Calculated properties

Li2PdIn (No. 216) by PBEsol => volume per atom 16 A^3/atom
cubic LaAlO3 (Pm-3m) by MS2 => volume per atom 11 A^3/atom; vs lab value: volume 11.08 Å³/atom (diffraction)